Computed values

| crystal | space group | system | expt. | theory | remark | result |
|---|---|---|---|---|---|---|
| monoclinic K2SrCdNiS4 | Cm, No. 8 | - | - | N12-SX | - | max. atomic spin moment m_s 1.511 μB |
| monoclinic Cs2PuBrCl5 | Cm, No. 8 | - | - | PBEsol+U | - | max. atomic spin moment m_s 4.030 μB |
| GeCu2O4 | C2/c | +2.4% uniaxial strain along [100], other dimensions held | unstrained GeCu2O4 (I41/amd): ordered moment 0.89 μB (for Cu, 2 K, neutron powder diffraction) | DFT (r2SCAN) | - | max. atomic spin moment m_s 0.684 μB; energy relative to the unstrained structure 6.658 meV/atom; longitudinal stress in uniaxial tension (+) or compression (−) 8.110 GPa |
| cubic TiNiGe | F-43m, No. 216 | on the lattice of TiNiSn | - | rSCAN | - | max. atomic spin moment m_s 0.000 μB |
| cubic NiZrF6 | Fm-3m, No. 225 | - | - | hybrid DFT (HSE06) | - | max. atomic spin moment m_s 1.823 μB |
| rhombohedral NaFeO3 | R-3, No. 148 | - | - | DFT (PBEsol) | - | max. atomic spin moment m_s 2.062 μB |
| Ag2CrInO4 | C2/m | - | - | HISS | not the ground state | max. atomic spin moment m_s 2.681 μB |
| monoclinic K2CuF2Br2 | C2/m, No. 12 | - | - | DFT (PBEsol) | - | max. atomic spin moment m_s 0.606 μB |